Simulation summary

According to LAK, boron monoselenide (BSe) (Fm-3m, No. 225) (remark: doubtful: it includes the strain energy of another functional's geometry) has an energy relative to the R3m structure of 1346 meV/atom. At the PBEsol+SOC level, BiOsBa2O6 (R-3, No. 148) shows a magnetic moment of 0.26 μB per atom. At the MACE-MPA-0 (machine-learned potential) level, ordered AlP0.5As0.5 (P3m1, No. 156) (remark: without LO-TO splitting) shows a highest zone-center phonon of 407 cm⁻¹. According to DFT-PBEsol, Pt7Mo (I4/mmm, No. 139) has a formation energy of -0.16 eV per atom. Experimentally, WSSe (R3m) has an optical gap of 1.77 eV (film, 1 layer, 295 K, micro-photoluminescence peak). At the HSE06+D3 level, WSSe (P3m1) (+1.5% biaxial strain in the (0001) plane) shows a calculated band gap of 0.80 eV. According to hybrid DFT (HSE06), ScIrCoGe (F-43m) has a calculated band gap of 0.00 eV. At the hybrid DFT (HSE06) level, Cu2Sr2O5 (Pbam, No. 55) (+2.4% uniaxial strain along [100]) (remark: doubtful) shows a calculated band gap of 0.48 eV. According to DFT (r2SCAN), AlCd2CuTe4 (I-42m, No. 121) has a formation energy of -0.49 eV per atom. In experiments on MgS (Fm-3m), the density is 2.66 g/cm³ (NaCl type) and a = 5.19 Å (cF8). According to hybrid DFT (HSE06), rock salt magnesium sulfide (Fm-3m, No. 225) has a density of 2.672 g/cm³, a mean distance to the nearest neighbour of 2.597 Å, a lattice constant a of 5.194 Å and a shortest distance from Mg to another atom of 2.597 Å. At the HSE06+D3(BJ) level, alpha-nitrogen (N) (+1.5% shear strain between [001] and [110]) (remark: doubtful) shows a hole mass (harmonic mean over directions) of 8.635 m_e. At the r2SCAN+rVV10 level, MnGeSe4 (C2/m, No. 12) (on the lattice of MnGeS4) shows a density of states within about 0.2 eV of the Fermi level of 0.234 states/eV per atom, a spin polarisation near the Fermi level of 14.67 %, a shear modulus (Hill average) of 27.23 GPa, a Young's modulus (Hill average) of 73.36 GPa, a largest spin moment on one atom of 3.040 μB and a Poisson's ratio (Hill average) of 0.347. At the DFT-PBEsol level, Rb4TeSSe4 (Cm, No. 8) (+2.4% biaxial strain in the (100) plane) shows a volume of 34.1 Å³ per atom. According to DFT (LDA), Cs3SO4H (P-43m, No. 215) (+2% uniaxial strain along [111]) has a calculated smallest direct gap of 2.668 eV. At the DFT (r2SCAN) level, RuCo2Si4 (R-3m) shows a density of 6.017 g/cm³, a mean distance to the nearest neighbour of 2.311 Å, a lattice constant a of 3.522 Å, a lattice constant c of 25.54 Å and a mean distance from the Co site to its 8 nearest neighbours of 2.343 Å. According to optB86b-vdW, Pd7Sn3 (C2/m) (+2% biaxial strain in the (001) plane) has a density of states within about 0.2 eV of the Fermi level of 0.438 states/eV per atom. According to DFT (r2SCAN), CoIr5Ta2 (Amm2, No. 38) (+1% biaxial strain in the (001) plane, other dimensions held) has a calculated band gap of 0.00 eV.